Relaxed structures from a DFT study of interstitial Co in La2O3 (P-3m1)

They can include metastable forms and reference structures, such as a clean host or a free molecule. Learned potentials proposed many of the starting structures, and made any amorphous part.

A periodic cell (CoLa24O36, charge +4, atomic moments summing to 2.8 μB), relaxed in r2SCAN with forces of up to 0.14 eV/Å left:
61
Lattice="7.8705 0 -6.1266 -3.9353 6.8161 -6.1266 3.9353 6.8161 6.1266" pbc="T T T"
Co 3.525 6.549 -9.126
O 5.155 5.904 -8.463
O 3.798 8.355 -8.451
O 2.305 5.82 -7.973
La 5.999 7.957 -7.52
La 1.848 8.028 -7.075
La 3.999 4.37 -7.016
O 7.69 6.648 -6.251
O 0.021 6.717 -6.151
O 5.763 10.048 -6.183
O 5.997 3.257 -6.127
O 1.926 3.458 -6.128
O 4.094 6.862 -5.763
La 5.691 12.391 -5.306
La 7.94 2.225 -4.821
La -1.876 5.724 -4.793
La 1.999 5.661 -4.488
La 5.945 5.789 -4.502
La -0.026 9.148 -4.494
La 4.02 9.065 -4.501
La 7.876 9.313 -4.505
La 4.104 2.098 -4.419
O 7.627 11.837 -4.098
O 6.156 0.664 -3.999
O 3.995 4.429 -4.001
O -1.912 7.988 -4.02
O 1.939 7.98 -4
O 4.068 11.446 -3.984
O 7.891 4.389 -3.915
O -0.06 4.64 -3.843
O 6.048 8.033 -3.823
O 0.002 2.306 -2.271
O 7.927 9.29 -2.158
O 2.052 12.498 -2.242
O 4.069 2.234 -2.074
O 2.02 5.71 -2.138
O 5.954 5.686 -2.107
O 0.048 9.132 -2.129
O 3.931 9.132 -2.092
O 9.752 5.635 -2.013
La 1.951 1.152 -1.569
La 7.782 4.347 -1.642
La 9.871 8.01 -1.625
La 0.111 11.425 -1.571
La 4.065 11.435 -1.592
La 0.064 4.539 -1.479
La 3.958 4.572 -1.474
La 2.007 7.975 -1.465
La 5.955 8.001 -1.425
O 0.118 0.116 -0.24
O 1.874 3.485 -0.08
O 6.02 3.446 -0.046
O 3.943 6.832 0.023
O 7.822 6.972 0.049
O 1.894 10.37 0.103
La 1.946 5.685 1.528
La 5.925 5.731 1.481
La 3.946 9.146 1.481
O 1.88 7.974 2.083
O 3.914 4.612 2.163
O 5.952 8.013 2.157

A periodic cell (CoLa24O36, charge +4, atomic moments summing to 4.7 μB), relaxed in r2SCAN with forces of up to 0.11 eV/Å left:
61
Lattice="7.8705 0 -6.1266 -3.9353 6.8161 -6.1266 3.9353 6.8161 6.1266" pbc="T T T"
O 2.714 7.497 -9.876
Co 4.207 6.503 -9.312
O 2.195 5.565 -8.293
O 3.997 9.139 -8.19
O 5.395 5.875 -7.983
La 2.006 7.941 -7.464
La 5.964 8.152 -7.329
La 3.803 4.368 -7.092
O 7.786 6.888 -6.175
O 5.929 3.26 -6.052
O 0.137 6.891 -6.096
O 1.804 10.131 -6.055
O 6.038 10.315 -6.063
O 3.705 6.934 -5.883
La -1.769 5.652 -5.348
La 5.745 12.404 -4.88
La 7.913 2.43 -4.769
La 3.936 2.176 -4.563
La 5.863 5.755 -4.57
La 3.821 9.028 -4.556
La -0.032 9.103 -4.596
La 1.906 5.745 -4.491
La 7.894 9.215 -4.51
O 3.897 4.487 -4.071
O 8.043 11.77 -4.103
O 7.829 4.609 -3.993
O -0.206 4.7 -3.976
O 5.916 8.008 -3.968
O 3.906 11.364 -4.013
O -2.3 7.56 -3.873
O 1.884 7.959 -3.794
O 4.053 2.199 -2.285
O -0.026 2.454 -2.257
O 5.84 5.675 -2.163
O 9.765 5.686 -2.194
O -0.112 9.117 -2.206
O 3.912 9.081 -2.156
O 1.875 5.596 -2.068
O 7.827 9.212 -2.141
O 2.056 12.506 -2.056
La 4.074 11.332 -1.674
La 1.889 1.245 -1.624
La 7.823 4.559 -1.592
La -0.223 4.683 -1.62
La 9.88 7.984 -1.564
La -0.041 11.421 -1.608
La 3.907 4.502 -1.519
La 5.845 7.953 -1.504
La 1.901 7.965 -1.437
O 3.925 6.792 -0.007
O 1.923 10.192 0.012
O 5.795 10.164 0.023
O 2.005 3.21 0.11
O 7.959 6.88 0.117
La 1.95 5.737 1.468
La 5.832 5.691 1.487
La 3.893 9.155 1.462
O 1.927 7.981 2.134
O 5.866 7.968 2.13
O 3.904 4.59 2.163
O 3.944 6.962 5.801

A periodic cell (CoLa24O36, charge +5, atomic moments summing to 1.9 μB), relaxed in r2SCAN with forces of up to 0.18 eV/Å left:
61
Lattice="7.8705 0 -6.1266 -3.9353 6.8161 -6.1266 3.9353 6.8161 6.1266" pbc="T T T"
O 2.392 7.44 -10.15
Co 3.606 6.613 -9.167
O 5.094 6.019 -8.417
O 3.793 8.512 -8.395
O 2.348 5.859 -8.108
La 6.004 8.026 -7.476
La 3.966 4.361 -7.05
La 1.899 8.017 -7.037
O 7.68 6.68 -6.251
O 1.917 3.542 -6.162
O 0.044 6.661 -6.154
O 5.962 3.259 -6.107
O 5.805 10.056 -6.138
O 4.044 6.842 -5.787
La 5.698 12.341 -5.313
La 7.984 2.295 -4.864
La -1.867 5.708 -4.867
La 1.978 5.644 -4.463
La 5.923 5.774 -4.502
La -0.047 9.131 -4.495
La 3.997 9.058 -4.478
La 7.868 9.28 -4.493
La 4.116 2.11 -4.425
O 3.978 4.419 -3.979
O -1.982 7.931 -4.004
O 1.922 7.972 -3.994
O 4.065 11.431 -4.01
O 7.623 11.836 -4.016
O 7.895 4.431 -3.944
O -0.1 4.64 -3.813
O 6.016 8.015 -3.817
O 2.068 12.498 -2.266
O 0 2.305 -2.244
O 0.029 9.127 -2.153
O 4.112 2.185 -2.094
O 2.009 5.692 -2.104
O 5.948 5.674 -2.097
O 3.923 9.136 -2.081
O 7.908 9.261 -2.147
O 9.75 5.614 -1.998
La 7.769 4.32 -1.663
La 1.961 1.149 -1.601
La 9.861 7.993 -1.606
La 0.118 11.428 -1.596
La 4.087 11.443 -1.633
La 3.963 4.535 -1.467
La 0.056 4.551 -1.472
La 1.994 7.968 -1.46
La 5.937 7.978 -1.42
O 1.905 3.443 -0.063
O 5.98 3.442 -0.024
O 3.933 6.848 0.034
O 7.865 6.975 0.077
O 1.841 10.354 0.121
La 1.965 5.704 1.521
La 5.923 5.728 1.457
La 3.926 9.143 1.494
O 3.918 4.593 2.143
O 1.887 7.974 2.108
O 5.952 8.042 2.126
O 4.09 6.883 5.883

A periodic cell (CoLa24O36, charge +5, atomic moments summing to 3.7 μB), relaxed in r2SCAN with forces of up to 0.10 eV/Å left:
61
Lattice="7.8705 0 -6.1266 -3.9353 6.8161 -6.1266 3.9353 6.8161 6.1266" pbc="T T T"
O 2.268 7.418 -10.134
Co 3.515 6.547 -9.167
O 5.07 5.961 -8.459
O 3.785 8.336 -8.46
O 2.287 5.812 -7.975
La 6.015 7.983 -7.51
La 3.971 4.376 -6.975
La 1.86 7.999 -7.026
O 7.675 6.654 -6.261
O 5.747 10.041 -6.187
O 2.083 10.249 -6.173
O 5.982 3.236 -6.119
O 1.931 3.461 -6.116
O 0.011 6.709 -6.129
O 4.084 6.857 -5.79
La 5.638 12.366 -5.368
La 7.975 2.232 -4.856
La -1.845 5.74 -4.822
La 1.991 5.649 -4.455
La 5.954 5.787 -4.503
La -0.021 9.15 -4.48
La 4.015 9.065 -4.49
La 7.877 9.3 -4.523
La 4.105 2.108 -4.42
O 7.598 11.913 -4.133
O 3.998 4.433 -3.998
O -1.908 7.986 -3.979
O 1.942 7.967 -3.994
O 4.069 11.445 -3.999
O 7.897 4.388 -3.939
O -0.072 4.647 -3.814
O 6.05 8.028 -3.831
O 0.002 2.298 -2.262
O 7.921 9.339 -2.187
O 2.057 12.502 -2.248
O 4.109 2.207 -2.081
O 2.025 5.691 -2.109
O 5.963 5.681 -2.107
O 0.06 9.142 -2.113
O 3.934 9.132 -2.088
O 9.737 5.635 -1.99
La 7.766 4.313 -1.673
La 1.971 1.157 -1.587
La 9.85 8.03 -1.633
La 0.12 11.434 -1.575
La 4.063 11.433 -1.602
La 0.072 4.529 -1.463
La 3.977 4.552 -1.465
La 2.014 7.967 -1.459
La 5.956 8.004 -1.432
O 0.156 0.123 -0.211
O 1.89 3.444 -0.069
O 3.951 6.835 0.036
O 7.834 7.012 0.051
O 1.889 10.389 0.113
La 1.959 5.692 1.529
La 5.913 5.74 1.472
La 3.947 9.149 1.483
O 1.872 7.978 2.076
O 3.914 4.613 2.168
O 5.957 8.025 2.154

A periodic cell (CoLa24O36, charge +4, atomic moments summing to 2.8 μB), relaxed in r2SCAN with forces of up to 0.11 eV/Å left:
61
Lattice="7.8705 0 -6.1266 -3.9353 6.8161 -6.1266 3.9353 6.8161 6.1266" pbc="T T T"
Co 5.969 9.297 -8.566
O 1.957 5.735 -8.354
O 4.226 9.066 -8.378
O 5.868 5.674 -8.292
La 3.851 4.5 -7.669
La 2.023 7.975 -7.684
La 5.882 7.389 -6.826
O 5.989 9.957 -6.82
O 3.791 6.704 -6.143
O -3.777 6.864 -6.078
O 0.002 6.892 -6.082
O 2.1 10.103 -6.139
O 5.941 3.441 -6.033
La 0.15 9.135 -4.851
La 7.831 2.34 -4.845
La 3.939 2.297 -4.615
La 1.938 5.696 -4.627
La -1.965 5.75 -4.58
La 3.853 9.081 -4.55
La 7.987 9.101 -4.601
La 5.945 12.636 -4.604
La 5.919 5.469 -4.384
O 5.916 7.896 -4.257
O 4.048 11.347 -4.089
O 5.977 1.216 -3.952
O -0.049 4.54 -4.021
O 7.844 11.365 -4.037
O 3.898 4.527 -3.892
O 1.936 7.984 -3.9
O -1.913 8.241 -3.863
O 7.917 4.499 -3.811
O -0.163 9.143 -2.32
O 2.087 12.53 -2.25
O 0.01 2.256 -2.173
O 1.951 5.694 -2.217
O 3.951 9.094 -2.193
O 7.858 9.067 -2.224
O 3.995 2.289 -2.137
O 5.901 5.68 -2.068
O 9.914 5.695 -2.101
La 2.021 1.161 -1.565
La 0.039 4.521 -1.583
La 9.833 7.961 -1.551
La 3.856 4.58 -1.487
La 1.991 7.924 -1.482
La 5.891 7.99 -1.49
La 3.987 11.364 -1.529
La 0.171 11.492 -1.514
La 7.892 4.664 -1.399
O 3.86 6.887 -0.078
O 1.88 10.223 -0.085
O 5.931 10.229 -0.09
O 1.956 3.442 -0.032
O 0.12 6.693 -0.019
O 7.923 6.831 -0.031
La 2.003 5.654 1.541
La 5.975 5.711 1.476
La 3.949 9.078 1.493
O 4.03 4.557 2.117
O 5.924 7.971 2.11
O 1.983 7.945 2.167

A periodic cell (CoLa24O36, charge +4, atomic moments summing to 1 μB), relaxed in r2SCAN with forces of up to 0.16 eV/Å left:
61
Lattice="7.8705 0 -6.1266 -3.9353 6.8161 -6.1266 3.9353 6.8161 6.1266" pbc="T T T"
Co 5.976 9.403 -8.546
O 1.953 5.728 -8.35
O 5.876 5.645 -8.289
O 4.19 9.05 -8.311
La 3.86 4.5 -7.676
La 2.065 7.979 -7.686
La 5.887 7.441 -6.906
O 5.997 10.014 -6.735
O 5.91 3.419 -6.061
O 3.808 6.696 -6.145
O -3.78 6.865 -6.076
O -0.032 6.878 -6.071
O 2.069 10.145 -6.136
La 7.864 2.31 -4.777
La 0.127 9.125 -4.776
La 3.947 2.276 -4.62
La 1.967 5.683 -4.631
La -1.974 5.787 -4.55
La 3.871 9.086 -4.569
La 7.971 9.109 -4.616
La 5.94 12.623 -4.613
La 5.919 5.485 -4.433
O 5.918 7.899 -4.26
O 4.033 11.351 -4.099
O 5.974 1.204 -3.952
O -0.045 4.558 -4.017
O 7.849 11.368 -4.037
O 3.908 4.512 -3.896
O 1.958 7.969 -3.923
O 7.916 4.497 -3.839
O -1.908 8.229 -3.824
O -0.109 9.126 -2.259
O 2.078 12.525 -2.255
O 0.008 2.256 -2.187
O 1.958 5.682 -2.217
O 3.948 9.095 -2.211
O 7.844 9.064 -2.231
O 4.003 2.267 -2.134
O 5.9 5.681 -2.103
O 9.907 5.693 -2.117
La 2.007 1.156 -1.565
La 0.037 4.509 -1.57
La 9.829 7.961 -1.553
La 3.879 4.565 -1.485
La 1.969 7.93 -1.509
La 5.88 7.972 -1.517
La 3.976 11.362 -1.538
La 0.154 11.483 -1.506
La 7.883 4.635 -1.42
O 1.958 3.43 -0.051
O 3.885 6.873 -0.063
O 1.938 10.223 -0.072
O 5.922 10.229 -0.081
O 0.116 6.678 -0.029
O 7.911 6.855 -0.019
La 1.998 5.669 1.524
La 5.96 5.72 1.47
La 3.944 9.082 1.468
O 4.013 4.559 2.119
O 5.921 7.98 2.118
O 1.976 7.953 2.159

A periodic cell (CoLa24O36, charge +4, atomic moments summing to 4.7 μB), relaxed in r2SCAN with forces of up to 0.14 eV/Å left:
61
Lattice="7.8705 0 -6.1266 -3.9353 6.8161 -6.1266 3.9353 6.8161 6.1266" pbc="T T T"
Co 5.487 9.49 -9.264
O 1.995 5.695 -8.275
O 5.962 5.895 -8.328
O 4.288 8.949 -8.059
La 2.061 7.954 -7.727
La 3.986 4.584 -7.587
La 5.979 7.688 -6.891
O 7.787 13.478 -6.156
O 2.028 3.41 -6.078
O 5.862 3.591 -6.08
O 3.925 6.759 -6.094
O 0.142 6.957 -6.135
O 2.101 10.11 -6.107
O 5.951 10.304 -5.911
La 7.593 2.145 -5.396
La 0.196 9.124 -4.863
La 2.018 5.738 -4.652
La 3.925 2.325 -4.639
La -1.978 5.778 -4.586
La 5.961 12.475 -4.555
La 3.953 9.107 -4.482
La 7.923 9.198 -4.539
La 6.047 5.478 -4.426
O -2.145 8.229 -4.405
O -0.04 4.561 -4.071
O 5.965 7.825 -4.092
O 6.01 1.216 -4.041
O 3.998 4.582 -3.934
O 3.941 11.371 -3.896
O 7.988 11.413 -3.867
O 8.293 3.957 -3.841
O 1.921 8.063 -3.814
O -0.763 9.235 -2.378
O 2.007 5.736 -2.274
O 4.028 2.281 -2.214
O 9.793 5.579 -2.24
O 7.866 9.096 -2.157
O 6.07 5.599 -2.13
O 4.005 9.092 -2.106
O 2.019 12.54 -2.113
O -0.042 2.245 -2.009
La 9.742 7.803 -1.683
La 2.09 1.184 -1.553
La 0.078 4.627 -1.641
La 3.925 4.577 -1.542
La 5.94 7.927 -1.486
La 0.043 11.416 -1.481
La 3.986 11.384 -1.463
La 2.057 7.945 -1.443
La 7.916 4.567 -1.181
O 2.087 3.564 -0.222
O 3.9 6.852 -0.084
O 1.769 10.121 -0.131
O 0.122 6.595 0.023
O 7.897 6.749 -0.033
La 2.068 5.637 1.419
La 3.973 9.095 1.514
La 5.953 5.709 1.593
O 4.025 4.531 2.128
O 1.998 7.92 2.118
O 5.905 7.988 2.182

A periodic cell (CoLa24O36, charge +2, atomic moments summing to 2.9 μB), relaxed in r2SCAN with forces of up to 0.13 eV/Å left:
61
Lattice="7.8705 0 -6.1266 -3.9353 6.8161 -6.1266 3.9353 6.8161 6.1266" pbc="T T T"
O 5.888 5.756 -8.384
O 3.669 9.018 -8.396
O 1.969 5.846 -8.28
La 3.971 4.601 -7.705
La 5.885 7.978 -7.627
La 1.976 7.677 -6.861
O 5.871 3.654 -6.297
O -3.713 6.823 -6.178
O 7.837 6.868 -6.172
O 5.768 10.169 -6.182
O 1.912 3.448 -6.065
O -0.068 6.73 -6.114
O 4.03 6.729 -6.122
O 1.964 10.252 -6.044
La 3.762 2.284 -4.958
La 8.118 2.297 -4.935
La 5.912 5.618 -4.632
La -1.967 5.71 -4.647
La 7.867 9.07 -4.603
La 5.885 12.559 -4.589
O 5.939 1.314 -4.546
La 4.009 9.144 -4.541
La 0.005 9.16 -4.501
La 1.982 5.51 -4.437
O 1.993 7.878 -4.098
O 7.959 4.496 -4.037
O 7.818 11.361 -4.02
O 3.941 4.409 -3.922
O -0.028 4.514 -3.891
O 5.921 7.922 -3.943
O -1.967 8.025 -3.912
O 4.003 11.383 -3.911
Co 5.933 2.289 -2.941
O 4.256 2.138 -2.27
O 5.909 5.619 -2.197
O 3.927 9.07 -2.165
O 2.007 12.482 -2.204
O 0.047 2.27 -2.07
O 1.998 5.639 -2.1
O 9.855 5.721 -2.113
O 0.024 9.103 -2.123
O 7.848 9.083 -2.077
La 2.074 1.097 -1.596
La 5.869 7.864 -1.552
La 3.978 4.498 -1.452
La -0.087 4.602 -1.501
La 7.905 4.559 -1.509
La 1.966 7.939 -1.486
La 9.862 7.983 -1.476
La 0.041 11.401 -1.465
La 3.949 11.351 -1.487
O 2.176 3.297 -0.013
O 7.77 6.724 -0.022
O 3.937 6.769 -0.003
O 2.008 10.202 0.008
La 2.011 5.72 1.542
La 5.923 5.659 1.499
La 3.901 9.093 1.537
O 5.925 7.986 2.139
O 3.928 4.58 2.24
O 1.953 7.972 2.217

A periodic cell (CoLa24O36, atomic moments summing to 1 μB), relaxed in r2SCAN with forces of up to 0.19 eV/Å left:
61
Lattice="7.8705 0 -6.1266 -3.9353 6.8161 -6.1266 3.9353 6.8161 6.1266" pbc="T T T"
O 1.997 5.634 -8.329
O 5.909 5.645 -8.29
O 3.925 9.068 -8.3
La 3.943 4.511 -7.635
La 2.013 7.857 -7.634
La 5.857 7.913 -7.645
O 5.939 3.377 -6.182
O 0.038 6.708 -6.121
O 3.9 6.772 -6.128
O 7.716 6.859 -6.113
O 5.868 10.241 -6.1
La -0.104 9.122 -4.665
La 3.934 2.176 -4.649
La 7.858 2.236 -4.632
La -1.939 5.643 -4.606
La 1.991 5.702 -4.585
La 5.886 5.685 -4.634
La 3.926 9.111 -4.625
La 7.855 9.084 -4.63
La 5.913 12.46 -4.638
O 5.927 1.093 -3.979
O 3.947 4.462 -4.005
O 7.84 4.507 -3.977
O -1.997 7.888 -3.987
O 1.896 8.019 -4.018
O 5.87 7.958 -3.993
O 3.947 11.361 -3.973
O 7.891 11.35 -3.97
O 0.056 4.58 -3.896
O -0.193 9.188 -2.25
O 3.974 2.082 -2.18
O -0.004 2.294 -2.156
O 5.933 5.662 -2.211
O 9.777 5.697 -2.154
O 3.908 9.129 -2.208
O 7.888 9.091 -2.203
O 1.961 12.465 -2.164
O 2.035 5.737 -2.08
La 4.102 4.264 -1.623
La 5.919 7.977 -1.573
La 1.791 8.258 -1.62
La 1.937 1.097 -1.481
La 0.01 4.548 -1.477
La 7.848 4.514 -1.499
La 9.843 7.984 -1.521
La -0.044 11.436 -1.518
La 3.964 11.375 -1.508
Co 3.183 6.406 -0.788
O 5.912 3.388 -0.093
O 1.94 3.254 0.01
O 7.852 6.854 0.037
O 1.9 10.249 -0.047
O 5.904 10.23 -0.015
O 4.45 7.123 0.213
La 5.924 5.708 1.542
La 1.872 5.672 1.569
La 3.99 9.108 1.554
O 3.893 4.593 2.132
O 1.982 7.954 2.152
O 5.932 7.98 2.284
O 3.906 6.789 6.065

A periodic cell (CoLa24O36, charge -1), relaxed in r2SCAN with forces of up to 0.22 eV/Å left:
61
Lattice="7.8705 0 -6.1266 -3.9353 6.8161 -6.1266 3.9353 6.8161 6.1266" pbc="T T T"
O 1.95 5.716 -8.286
O 5.929 5.7 -8.252
O 3.965 9.13 -8.273
La 3.917 4.586 -7.601
La 2.03 7.969 -7.647
La 5.925 7.975 -7.644
O 0.065 6.868 -6.158
O 1.902 3.458 -6.116
O 5.717 3.546 -6.104
O 3.906 6.865 -6.148
O 7.83 6.874 -6.146
O 5.927 10.223 -6.082
O 7.893 13.041 -5.844
La 7.893 2.303 -4.631
La 4.004 2.356 -4.645
La -1.976 5.655 -4.557
La 1.925 5.717 -4.595
La 5.868 5.714 -4.633
La 0.006 9.142 -4.617
La 3.911 9.114 -4.629
La 7.795 9.134 -4.635
La 5.928 12.478 -4.584
O 5.925 1.146 -3.969
O 3.883 4.621 -3.958
O 7.847 4.585 -4.022
O 1.949 7.981 -3.951
O 5.853 7.964 -3.964
O 3.934 11.357 -3.956
O 0.017 4.519 -3.897
O -1.939 7.966 -3.947
O 7.888 11.311 -3.825
O 4.082 2.394 -2.227
O 5.896 5.71 -2.185
O 9.793 5.657 -2.208
O -0.003 9.126 -2.182
O 3.898 9.102 -2.183
O 7.719 9.135 -2.171
O 2.036 12.514 -2.197
O 0.007 2.266 -2.129
O 1.92 5.728 -2.143
La 2.228 1.173 -1.596
La 9.593 7.961 -1.594
La 0.022 11.406 -1.553
La -0.001 4.528 -1.471
La 3.918 4.619 -1.507
La 7.846 4.575 -1.532
La 1.934 7.997 -1.492
La 5.827 7.968 -1.497
La 3.944 11.354 -1.494
Co 0.008 0.968 -0.661
O 7.835 6.817 -0.068
O 5.932 3.457 0.034
O 2.143 3.562 0.004
O 3.927 6.879 -0.013
O 1.999 10.246 0
La 1.971 5.699 1.495
La 5.942 5.697 1.511
La 3.932 9.092 1.556
O 3.964 4.606 2.147
O 1.908 7.985 2.121
O 5.974 7.999 2.109

A periodic cell (CoLa24O36, charge -3), relaxed in r2SCAN with forces of up to 0.11 eV/Å left:
61
Lattice="7.8705 0 -6.1266 -3.9353 6.8161 -6.1266 3.9353 6.8161 6.1266" pbc="T T T"
O 2.071 5.735 -8.284
O 5.914 5.708 -8.334
O 3.982 9.079 -8.329
La 1.94 7.95 -7.711
La 3.955 4.598 -7.566
La 5.911 7.94 -7.647
O 1.934 3.689 -6.183
O 4.075 6.863 -6.13
O 7.807 6.932 -6.053
O 5.952 10.067 -6.106
O 7.75 13.41 -6.106
O 6.032 3.614 -6.048
O 0.073 6.588 -6.009
O 2.205 10.196 -5.96
La 4.054 2.398 -4.915
La 0.104 9.07 -4.697
La 7.904 2.403 -4.601
La -2.002 5.602 -4.6
La 1.914 5.589 -4.576
La 3.965 9.04 -4.564
La 5.945 5.754 -4.539
La 7.859 9.061 -4.505
La 5.894 12.559 -4.543
O -1.948 7.944 -4.187
O 6.022 1.253 -4.02
O 4.038 4.644 -3.951
O 1.995 7.933 -3.954
O -0.108 4.463 -3.909
O 7.843 4.608 -3.841
O 5.926 7.975 -3.756
O 4.04 11.263 -3.846
O 7.858 11.297 -3.834
Co 2.888 1.651 -3.092
O -0.03 9.033 -2.277
O 9.863 5.563 -2.193
O 1.845 5.741 -2.188
O 1.867 12.353 -2.067
O -0.138 2.139 -2.011
O 5.859 5.691 -1.999
O 3.914 9.083 -2.04
O 7.851 9.06 -1.813
O 3.942 2.306 -1.513
La -0.003 4.453 -1.5
La 3.772 4.579 -1.542
La 1.937 7.962 -1.451
La -0.041 11.25 -1.482
La 4.001 11.428 -1.457
La 7.841 4.52 -1.424
La 9.804 7.767 -1.435
La 5.801 7.928 -1.301
La 1.871 1.004 -1.149
O 3.643 6.764 -0.07
O 8.095 6.532 -0.016
O 1.783 3.624 0.089
O 1.803 10.14 0.107
O 5.902 7.895 1.35
La 1.993 5.655 1.523
La 6.053 5.615 1.646
La 3.958 9.053 1.689
O 3.979 4.495 2.112
O 1.916 7.915 2.297

A periodic cell (CoLa24O36, charge -3, atomic moments summing to 0.9 μB), relaxed in r2SCAN:
61
Lattice="7.8705 0 -6.1266 -3.9353 6.8161 -6.1266 3.9353 6.8161 6.1266" pbc="T T T"
O 5.915 5.724 -8.36
O 2.04 5.777 -8.334
O 3.967 9.069 -8.349
La 1.947 7.992 -7.702
La 3.946 4.641 -7.606
La 5.903 7.947 -7.638
O 2.035 3.796 -6.203
O 4.047 6.864 -6.119
O 7.782 6.907 -6.083
O 2.121 10.066 -6.07
O 5.914 10.066 -6.086
O 7.768 13.41 -6.126
O 5.994 3.72 -6.003
O 0.093 6.633 -5.988
La 4.106 2.452 -4.994
La 0.078 9.012 -4.667
La 7.916 2.412 -4.61
La -1.971 5.584 -4.615
La 1.939 5.608 -4.553
La 5.883 12.556 -4.579
La 5.94 5.749 -4.515
La 3.947 9.054 -4.546
La 7.842 9.076 -4.525
O 5.984 1.27 -4.058
O -1.973 7.922 -4.141
O -0.069 4.457 -3.894
O 4.024 4.601 -3.898
O 2.007 7.93 -3.901
O 3.992 11.294 -3.872
O 7.854 11.316 -3.867
O 7.846 4.603 -3.836
O 5.912 7.987 -3.768
Co 2.814 1.614 -3.238
O 9.835 5.487 -2.161
O 1.896 5.71 -2.156
O -0.027 9.005 -2.244
O 5.855 5.684 -1.986
O 3.932 9.085 -2.013
O 1.977 12.3 -1.966
O -0.156 2.275 -1.886
O 7.879 9.085 -1.788
O 3.872 2.257 -1.741
La -0.02 4.545 -1.453
La 3.812 4.556 -1.483
La 9.836 7.723 -1.47
La -0.014 11.256 -1.491
La 7.827 4.504 -1.402
La 1.951 7.954 -1.415
La 4.053 11.396 -1.444
La 5.84 7.921 -1.306
La 1.793 0.979 -1.214
O 8.126 6.546 -0.053
O 3.657 6.723 -0.033
O 1.846 3.599 0.117
O 1.789 10.089 0.134
O 5.953 7.978 1.169
La 2.055 5.641 1.578
La 5.964 5.706 1.72
La 3.935 8.98 1.763
O 4.019 4.412 2.147
O 1.85 7.917 2.307

A periodic cell (CoLa24O36, charge -2, atomic moments summing to 0.4 μB), relaxed in r2SCAN with forces of up to 0.11 eV/Å left:
61
Lattice="7.8705 0 -6.1266 -3.9353 6.8161 -6.1266 3.9353 6.8161 6.1266" pbc="T T T"
O 5.914 5.704 -8.322
O 2.037 5.751 -8.29
O 3.975 9.078 -8.313
La 1.962 7.964 -7.679
La 3.937 4.61 -7.587
La 5.914 7.942 -7.636
O 1.947 3.691 -6.187
O 4.049 6.859 -6.125
O 7.809 6.912 -6.056
O 5.954 10.083 -6.1
O 7.761 13.431 -6.107
O 6.024 3.596 -6.044
O 0.05 6.588 -6.003
O 2.175 10.201 -5.976
La 4.069 2.399 -4.949
La 0.089 9.065 -4.673
La 7.892 2.394 -4.575
La -1.985 5.594 -4.578
La 1.921 5.604 -4.575
La 3.961 9.051 -4.559
La 5.9 12.552 -4.555
La 5.933 5.745 -4.537
La 7.855 9.063 -4.515
O -1.954 7.939 -4.157
O 5.978 1.25 -4
O -0.079 4.457 -3.894
O 4.02 4.601 -3.942
O 1.992 7.931 -3.949
O 4.018 11.287 -3.853
O 7.837 4.604 -3.836
O 5.923 7.973 -3.771
O 7.855 11.305 -3.844
Co 2.884 1.648 -3.113
O -0.023 9.035 -2.258
O 9.872 5.569 -2.196
O 1.871 5.707 -2.18
O 1.886 12.4 -2.071
O -0.09 2.144 -2.029
O 5.861 5.693 -2.005
O 3.916 9.081 -2.045
O 7.861 9.069 -1.835
O 3.917 2.282 -1.559
La -0.011 4.465 -1.482
La 3.81 4.58 -1.519
La 9.819 7.778 -1.458
La 1.943 7.946 -1.454
La -0.028 11.261 -1.481
La 3.993 11.409 -1.454
La 7.854 4.53 -1.424
La 5.817 7.933 -1.321
La 1.857 1.003 -1.115
O 3.66 6.753 -0.062
O 8.107 6.56 -0.026
O 1.779 3.592 0.099
O 1.839 10.143 0.109
O 5.906 7.907 1.352
La 1.984 5.646 1.522
La 6.02 5.611 1.625
La 3.933 9.049 1.656
O 3.981 4.492 2.123
O 1.924 7.917 2.284

A periodic cell (CoLa24O36, charge +5, atomic moments summing to 3.7 μB), relaxed in r2SCAN with forces of up to 0.14 eV/Å left:
61
Lattice="7.8705 0 -6.1266 -3.9353 6.8161 -6.1266 3.9353 6.8161 6.1266" pbc="T T T"
Co 5.46 9.51 -9.316
O 5.938 5.98 -8.356
O 1.974 5.701 -8.282
O 4.339 9.051 -8.024
La 2.096 7.961 -7.732
La 3.977 4.605 -7.594
La 5.955 7.727 -6.858
O 7.807 13.466 -6.176
O 5.875 3.664 -6.122
O 3.868 6.822 -6.107
O 0.107 6.916 -6.102
O 2.099 10.09 -6.119
O 2.039 3.437 -6.039
O 6.054 10.31 -5.94
La 7.53 2.136 -5.442
La 0.268 9.091 -4.858
La 3.921 2.32 -4.62
La 2.018 5.699 -4.62
La -1.979 5.867 -4.594
O -2.097 8.462 -4.627
La 7.933 9.231 -4.538
La 5.968 12.48 -4.545
La 6.094 5.487 -4.413
La 3.95 9.07 -4.435
O -0.09 4.581 -4.071
O 5.965 7.831 -4.073
O 6.011 1.225 -4.024
O 3.946 11.351 -3.953
O 8.236 3.868 -3.863
O 4.036 4.599 -3.92
O 8.012 11.446 -3.865
O 1.935 8.004 -3.744
O -0.873 9.127 -2.456
O 9.769 5.557 -2.266
O 4.023 2.277 -2.182
O 2.015 5.625 -2.185
O 7.875 9.119 -2.151
O 6.102 5.596 -2.1
O 4.015 9.075 -2.071
O 2.011 12.516 -2.138
O -0.046 2.251 -2.015
La -0.036 4.652 -1.666
La 9.729 7.788 -1.707
La 2.084 1.142 -1.566
La 4.018 4.567 -1.554
La 5.969 7.939 -1.474
La 0.032 11.376 -1.492
La 3.976 11.382 -1.466
La 2.095 7.888 -1.385
La 7.945 4.572 -1.115
O 2.031 3.541 -0.181
O 1.732 10.066 -0.181
O 3.924 6.803 -0.046
O 7.938 6.803 -0.028
O 0.086 6.55 0.051
La 2.075 5.651 1.436
La 3.978 9.107 1.532
La 5.931 5.702 1.585
O 4.013 4.492 2.127
O 2.006 7.911 2.101
O 5.912 7.982 2.182
